Calculated properties

According to BEEF-vdW, HfPt2S4Se2 [P-3m1] (remark: doubtful: it relaxed to a cell whose proportions differ from the given one's by over 8%) has a hole conductivity effective mass (directional harmonic mean) of 1.815 m₀, a VRH shear modulus G of 16.33 GPa, a VRH-averaged elastic modulus E of 40.63 GPa, an elastic stiffness coefficient c11 of 128.3 GPa and an elastic stiffness coefficient c12 of 31.52 GPa.
At the rVV10 level, MgInCu [P4/nmm] (remark: doubtful) shows a N(E) within ~0.2 eV of EF of 0.343 states/eV per atom.
At the r²SCAN+D3(BJ) level, LaY2F3At6 [Cm] shows a mean atomic volume of 30.9 Å³ per atom.
According to hybrid DFT (HSE06), MnP-type WP [Pnma] (-2% uniaxial strain along [100]) has a calculated band gap of 0.00 eV. Experimentally, unstrained WP (Pnma) has a band gap of 0 eV (a metal, no gap).
According to hybrid DFT (HSE06), In6P4SbAs [Cm] has a mean atomic volume of 27.6 Å³ per atom.
At the DFT (r2SCAN) level, BaLa2Ga3 [P4/mmm] shows a lowest zone-centre optic mode frequency (negative when imaginary) of 52.61 1/cm.
At the HSE03 level, Zn3Ru [P63/mmc] shows a calculated band gap of 0.00 eV.
According to DFT (LDA), CaAgSI [R-3m] has a hole conductivity effective mass (directional harmonic mean) of 0.964 m₀.
At the HISS level, ScNb2Al [P4/mmm] shows a calculated band gap of 0.00 eV.
At the HSE06+D3(BJ) level, Sn3S2Se4 [P-3m1] shows a calculated lowest direct band-gap energy E_dir of 1.784 eV.
At the PET-OMAD-S (machine-learned potential) level, InGa3N3As [P3m1] shows a VRH shear modulus G of 48.58 GPa, a VRH-averaged elastic modulus E of 128.2 GPa, an elastic stiffness coefficient c11 of 174.2 GPa, an elastic stiffness coefficient c12 of 93.57 GPa, an elastic stiffness coefficient c13 of 75.25 GPa and an elastic stiffness coefficient c33 of 231.9 GPa.
At the DD-r²SCANH level, MgAl2Se4 [I-42m] (+1.5% biaxial strain in the (001) plane) shows a calculated lowest direct band-gap energy E_dir of 3.774 eV.
According to vdW-DF2, SnZnSe2 [R3m] (at 2 GPa) has a lowest zone-centre optic mode frequency (negative when imaginary) of 31.88 1/cm.
According to MS0, Pt2CdZn [Pmmm] (on the lattice of Pt2AgZn) has a N(E) within ~0.2 eV of EF of 0.255 states/eV per atom and an average Fermi velocity of 10.13 10⁵ m/s.
According to B1WC, As2Se3 [P-3m1] (+2.4% biaxial strain in the (0001) plane) has a calculated band gap of 0.82 eV. Experimentally, unstrained As2Se3 (amorphous) has an optical gap of 1.8 eV (approximate).
At the DFT (LDA) level, 3R-MoSe2 (-3% uniaxial strain along [11-20]) shows a lowest zone-centre optic mode frequency (negative when imaginary) of 171.6 1/cm.
At the GW (G0W0@HSE06) level, Sc3InY2N6 [P3m1] shows a calculated lowest direct band-gap energy E_dir of 2.153 eV.
At the DFT (PBEsol) level, Mg2SnZn2O5 [R3m] shows a ΔEf of -1.78 eV per atom.
According to rVV10, Sn3GeS6Se2 [P3m1] has a lowest zone-centre optic mode frequency (negative when imaginary) of 17.67 1/cm.
At the DFT (r2SCAN) level, NbWVO9 [P3m1] shows a N(E) within ~0.4 eV of EF of 0.387 states/eV per atom, a spin polarization ratio near the Fermi energy of -67.25 % and a maximum site-projected spin moment of 0.283 μ_B.
At the RPA@r²SCAN level, TlAl3P4 [P3m1] shows a ΔEf of -0.52 eV per atom.
At the DFT (PBEsol) level, Sr2CaSnTe3Se [Pm] shows a mean atomic volume of 32.4 Å³ per atom.
According to DFT (PBEsol), Cu3S2 [R32] has a ΔEf of -0.18 eV per atom.
At the r²SCAN+rVV10 level, Mg6Ti2NbPb3 [C2/m] shows a N(E) within ~0.4 eV of EF of 0.602 states/eV per atom.